Calculated properties

| Formula | Space group | System | Theory | Remark | Result | experiment |
|---|---|---|---|---|---|---|
| TaNb3Mo | P-1 | - | PBEsol | - | Debye temperature from elastic constants 275.2 K | - |
| Hf2Mn3Ga | P6_3/mmc | (10-10) face, 8.5 Å slab | HSE06 | - | magnetic moment 1.7 μB/atom | - |
| TaMo3 | P4/nmm | - | SCAN+rVV10 | doubtful: it includes the strain energy of another functional's geometry | E_f -0.1 eV atom⁻¹ | - |
| Pt2SSe2Te | Pm | neutral Se vacancy (site 1 of 4), 24-atom cell, from the pure elements | PET-MAD-S 1.6 (machine-learned potential) | doubtful: it includes the strain energy of another functional's geometry | defect formation enthalpy ΔH_f 2.3 eV | - |
| Mg2SnSiN4 | I-42m | - | HSE06 | - | E_f -0.7 eV atom⁻¹ | - |
| SrGaP | Pnma | (010) face, 9.1 Å slab | HISS+SOC | - | IP 3.4 eV | - |
| HgGeSe | P3m1 | Ga substituting for Hg (Ga_Hg), 25% Ga-doped | OFR2 | - | N(E) within ~0.4 eV of E_F 0.289 states/eV per atom | - |
| Ni2Mo3O8 | P6_3mc | Cr substituting for Ni (Cr_Ni) (4-fold site), 1 of 4 replaced | HSE06 | doubtful | calculated width of the largest electronic gap close to E_F 1.174 eV; calculated E_gap (HOMO-LUMO) 1.174 eV; highest spin magnetic moment among all atomic sites 3.491 μB | undoped Ni2Mo3O8 (polar hexagonal A2Mo3O8 (kamiokite type), P63mc): band gap = 1.7 eV (single crystal, optical transmittance) |